{"compound": "O6 V2 Zr1", "space_group": "Pbca, #61", "method": "r2SCAN+U+rVV10", "volume [Å³ per atom]": 13.0}
{"compound": "C1 Ge2", "space_group": "C2/m, #12", "method": "r2SCAN", "volume [Å³ per atom]": 19.7}
{"compound": "Ba1 La1 N3 Sn2", "space_group": "C2/m, #12", "method": "r2SCAN", "volume [Å³ per atom]": 22.2}
{"compound": "As8 O21", "space_group": "C2, #5", "system": "spin-unpolarized", "method": "r2SCAN", "volume [Å³ per atom]": 12.3}
{"compound": "ScCr2Co", "space_group": "F-43m", "method": "r2SCAN", "volume [Å³ per atom]": 14.9}
{"compound": "Cr2ZnGe", "space_group": "C2/m", "method": "r2SCAN", "volume [Å³ per atom]": 15.2}
{"compound": "O1 Sn2", "space_group": "P4/nmm, #129", "method": "r2SCAN+rVV10", "volume [Å³ per atom]": 21.4}
{"compound": "Cd2 Ga3 P3 Se2", "space_group": "Pca2₁, #29", "method": "r2SCAN+rVV10", "volume [Å³ per atom]": 22.9}
{"compound": "O7 P2 Sn1", "space_group": "R3̄, #148", "expt.": "O7 P2 Sn1 (Pa-3): volume 14.04 Å³/atom (diffraction)", "method": "r2SCAN", "volume [Å³ per atom]": 13.8}
{"compound": "Ni1 Te5 Ti2", "space_group": "P3̄m1, #164", "method": "r2SCAN+rVV10", "volume [Å³ per atom]": 24.9}
{"compound": "Ag1 Mn1 Se4 V1", "space_group": "Imma, #74", "method": "r2SCAN+U", "volume [Å³ per atom]": 22.5}
{"compound": "TiAgAu2P5", "space_group": "C2/m", "method": "r2SCAN+rVV10", "volume [Å³ per atom]": 17.1}